Calculated properties

When CsMnBr3 (P63/mmc) is calculated with rVV10, the elastic constant C33 is 42.1 GPa, the elastic constant C44 is 4.5 GPa and the elastic constant C66 is 10.7 GPa. Experiment gives it a C33 of 39.3 GPa (single crystal, 298 K, ultrasonic phase comparison) and a C44 of 2.9 GPa (single crystal, 298 K, ultrasonic phase comparison).
When GaCl3 (C2/m) is calculated with rev-vdW-DF2, the E_f is -1.22 eV per atom. Experimentally, it has a formation enthalpy of -525 kJ/mol (298 K, thermochemical tables).
When clinopyroxene CaFeSi2O6 is calculated with r2SCAN, the a is 9.850 angstrom, the b lattice parameter is 8.991 angstrom, the unit cell dimension c is 5.237 angstrom and the β is 104.45 degrees. In experiments on it, a = 9.851, b = 9.021, c = 5.252 Å (powder XRD, on the paper's own axes).
When K2Mg(CO3)2 (R-3m) is calculated with HSE06, Reuss's bound, as under hydrostatic pressure, the B0 is 46 GPa. Experiment gives it a bulk modulus of 57 GPa (single crystal, synchrotron single-crystal XRD in a diamond-anvil cell).
We ran revTPSS on Heusler Co2VGa and found that its E_f is -0.38 eV per atom. Experiment gives Co2VGa (Fm-3m) a formation enthalpy of -113.6 kJ/mol, or -0.2943 eV/atom (powder, 298 K, high-temperature direct synthesis calorimetry).
When fcc Ni is calculated with r²SCAN+D3, the modulus of elasticity in shear (isotropic) is 114 GPa, the Young's modulus of a randomly oriented polycrystal is 293 GPa, the orientation-averaged Poisson's ratio is 0.287, the elastic constant C11 is 324 GPa, the elastic constant C12 is 181 GPa and the elastic constant C13 is 181 GPa. Experimentally, it has a shear modulus of 77 GPa (annealed), a Young's modulus of 207 GPa (fcc, average), a Poisson's ratio of 0.312 (polycrystal, 293 K, soft), a C11 of 248.1 GPa (fcc, 298 K) and a C12 of 147 GPa (cubic, single crystal, 298 K).
We ran PBE on layered LiCoO2 and found that its B0 is 147 GPa. Measurements on it find a bulk modulus of 149.2 GPa.
We ran BEEF-vdW on orthorhombic BaBr2 (Pnma) and found that its E_f is -2.33 eV per atom. Experimentally, BaBr2 (Pnma) has a formation enthalpy of -755 kJ/mol (298 K).
When LiZnP (F-43m) is calculated with PBEsol, the average volume per atom is 15.2 Å^3/atom. When LiZnP (F-43m) is measured, the volume is 16.08 Å³/atom (diffraction).
When spinel Sn3N4 (Fd-3m) is calculated with HSE06+D3, the average volume per atom is 12.7 Å^3/atom.
We ran MS2 on Fe2CoGa (F-43m) and found that its spin moment of iron is 2.52 μ_B and its spin moment of cobalt is 1.23 μ_B.
We ran HSE06 on CsBi4Te6 (C2/m) and found that its calculated energy band gap is 0.81 eV. In experiments on it, the band gap is 0.08 eV (approximate).
We ran r²SCANh on BaNiF4 (Cmc21) and found that its a is 4.154 angstrom, its b lattice parameter is 14.420 angstrom and its unit cell dimension c is 5.783 angstrom. In experiments on BaNiF4 (Cmc21), a = 4.159, b = 14.492, c = 5.808 Å (296 K, diffraction, on the paper's own axes).
We ran SCAN on KAg2SbS4 (I-42m) and found that its a is 6.826 angstrom and its unit cell dimension c is 8.644 angstrom. Measurements on it find a = 6.886, c = 8.438 Å (crystal structure determination).
We ran revPBE+D3 on inverse spinel Fe3O4 (remark: D3 may have made this false) and found that its E_f is -1.23 eV per atom. As measured, Fe3O4 (Fd-3m) has a formation enthalpy of -1120 kJ/mol (298 K).
We ran HSE06 on diamond cubic Si (Fd-3m) (remark: without LO-TO splitting) and found that its top zone-centre optical mode is 528 cm^-1. Experimentally, it has a highest zone-centre phonon of 520 cm⁻¹ (Raman scattering).